Computed values

Co3GeO4 (space group I-42m) was studied in HSE06, where its net magnetic moment μ equals 0.92 μB/atom.

Within PET-OMat-S (machine-learned potential), MgNiZn10 (space group Imm2) is found to have a softest optical mode frequency at q = 0 (negative if unstable) of 64.85 1/cm.

Within PBEsol+SOC, sodium hexafluoroiridate(IV) (Na2IrF6) (space group #162) (under 15 GPa pressure) is found to have a theoretical E_g of 0.34 eV.

D03-ordered triiron aluminide (uniaxial ε_[110] = +1.5%, ε_⊥ = 0) was studied in r2SCAN (remark: doubtful), where its μ_orb of the most magnetic element equals 0.064 Bohr magnetons, its E(ε) − E(0) equals 1.510 meV per atom and its uniaxial stress (tension positive) equals 3.134 GPa.

B5P2AsSb2 (space group #1) (P1-ordered, unlike-pair fraction 44%) was studied in HSE06, where its E_f equals -0.03 eV/atom.

CrRuFe2 (space group #123) (ε_[110] = +0.8%, uniaxial) was studied in SevenNet-l3i5 (machine-learned potential), where its volume equals 11.8 Å^3/atom.

Within RS-DDH, BAl3P4 (space group #38) is found to have a theoretical smallest valence-to-conduction band gap at the same k-point of 1.685 eV.

COS (space group R3m) (+2% biaxial strain in the (10-10) plane, other dimensions held) was studied in HSE06+BSE, where its binding energy E_b of the lowest-energy direct exciton equals 4.350 eV and its spectral position of the lowest-energy bright exciton equals 4.834 eV.

KNaBeGeI6 (space group R3) was studied in PET-MAD-S 1.6+D3(BJ) (machine-learned potential), where its volume equals 39.9 Å^3/atom.

Within MS1, ordered AlP0.5Sb0.5 (space group #122) (uniaxial ε_[100] = -2.4%, ε_⊥ = 0) is found to have a m_e* of 0.34 mₑ.

Zn3SSeTe (space group Imm2) (-1.5% uniaxial strain along [010]) was studied in Stillinger-Weber (force field), where its volume equals 23.7 Å^3/atom.

Within PET-OMat-S (machine-learned potential), Zr4TaC5 (space group #87) is found to have an E_f of -0.89 eV/atom.

Within MACE-MPA-0 (machine-learned potential), Ti2Fe7 (space group #69) is found to have a Voigt–Reuss–Hill shear modulus of 68.32 GPa, an aggregate Young's modulus Y (VRH) of 178.1 GPa, a Poisson's ratio from the Hill-averaged bulk and shear moduli of 0.304, a longitudinal sound velocity v_l (polycrystalline) of 5.856 km s⁻¹, a transverse sound velocity v_t of the polycrystalline aggregate of 3.110 km s⁻¹ and an elastic Debye temperature θ_D of 443.3 K.

Within SG4, Li7Nb12S24 (space group #2) is found to have a theoretical E_g of 0.00 eV.

Hg3P2 (space group P42/nmc) was studied in PBEsol, where its theoretical density equals 9.166 g/cm³, its average nearest-neighbor distance ⟨d_NN⟩ equals 2.501 Å, its cell parameter a equals 8.924 Å, its cell length c equals 12.08 Å and its d_avg (Hg site to first-shell neighbours) equals 2.631 Å.

LaZr2Pd2 (space group #139) was studied in r²SCAN+rVV10 (remark: doubtful: it includes the strain energy of another functional's geometry), where its E_f equals -0.48 eV/atom.

An ultrathin sheet of Sb4SSeTe4 (uniaxial ε = -1% along the shortest lattice translation) was studied in HSE06@PBE, where its theoretical smallest valence-to-conduction band gap at the same k-point equals 1.225 eV.

Mo2CrTaN4 (space group P-3m1) (on the lattice of Mo2CrRuN4) was studied in HSE06, where its theoretical E_g equals 0.00 eV.

Within r²SCAN+D3(BJ), SnGeBi4Te8 (space group #8) (ε_[010] = -1.5%, uniaxial) is found to have a cell parameter a of 28.76 Å, a b-axis length of 4.295 Å, a cell length c of 7.586 Å, a theoretical density of 7.293 g/cm³, an average nearest-neighbor distance ⟨d_NN⟩ of 3.016 Å and a shortest center-to-vertex distance in the Bi coordination polyhedron of 3.035 Å.

In the lab, unstrained ZnSnP14 (Pnma) shows a band gap of 1.6 eV. ZnSnP14 (space group #62) (ε_[010] = -3%, uniaxial) was studied in LAK, where its theoretical smallest valence-to-conduction band gap at the same k-point equals 1.654 eV.

Within r²SCAN+rVV10, Pd3Ga (space group #194) is found to have a volume of 14.5 Å^3/atom.

RbLiZnTe2 (space group I-4m2) (on the lattice of KLiZnTe2) was studied in r2SCAN, where its K_0 equals 29 GPa.

Zr2TiMo9 (space group Immm) was studied in PBEsol, where its density of electronic states g(E) within roughly 0.4 eV on either side of the Fermi level equals 0.681 states/eV per atom, its Voigt–Reuss–Hill shear modulus equals 84.58 GPa, its aggregate Young's modulus Y (VRH) equals 225.0 GPa, its Poisson's ratio from the Hill-averaged bulk and shear moduli equals 0.330, its longitudinal sound velocity v_l (polycrystalline) equals 5.954 km s⁻¹ and its transverse sound velocity v_t of the polycrystalline aggregate equals 2.999 km s⁻¹.

Pb4Sb6S13 (space group #1) (under 0.5 GPa pressure) was studied in HSE06, where its theoretical E_g equals 1.54 eV.